First-principles data

With rVV10, we obtain for B1 CaO (under biaxial strain of -3.6% in the (110) plane, other dimensions fixed) a hole effective mass mh* harmonically averaged over directions of 0.846 m_e, a strain energy of 33.97 meV per atom and an average in-plane stress (σxx + σyy)/2 (tensile > 0) of -11.68 GPa.

Calculations on C4H6O2S2 [P-1, No. 2] (at p = 4.5 GPa) with rVV10 yield an atomic volume of 8.9 Å³ per atom. In the lab, C4H6O2S2 (P-1) at ambient pressure shows a volume of 10.92 Å³/atom (153 K, diffraction).

With HSE, we obtain for MgAg2ZrSe4 [I-4, No. 82] (under biaxial strain of +3.6% in the (001) plane, other dimensions fixed) a calculated lowest direct bandgap of 3.016 eV, a hole effective mass mh* harmonically averaged over directions of 1.148 m_e, a strain energy of 19.39 meV per atom and an average in-plane stress (σxx + σyy)/2 (tensile > 0) of 2.861 GPa.

Calculations on Ni4P2O9 [Pnma] with r²SCAN+rVV10 yield a total magnetic moment per atom of 0.53 μB per atom.